According to DFT (r2SCAN), Ti2PdSb3 (#115) has an electronic DOS in a window of about ±0.2 eV centered on the Fermi energy of 0.627 states/eV per atom, a VRH shear modulus G of 36.05 GPa, a Hill-averaged Young's modulus of 97.33 GPa, an elastic stiffness constant C11 of 149.6 GPa, an elastic stiffness constant C12 of 112.6 GPa and an elastic stiffness constant C13 of 71.96 GPa.
According to DFT (PBEsol), YTi3N4 (P63/mmc) has a bulk modulus B0 of 258 GPa.
According to DFT (LDA), In2BiSbO8 (#71) (remark: doubtful: it includes the strain energy of another functional's geometry) has an E_f of -1.64 eV per atom.
According to GW (G₀W₀@HSE06), Xe (Im-3m) (at 1 GPa) has a calculated E_gap of 9.52 eV. Experimentally, Xe (Fm-3m) at ambient pressure has a band gap of 9.33 eV (limit of the j=3/2 exciton series).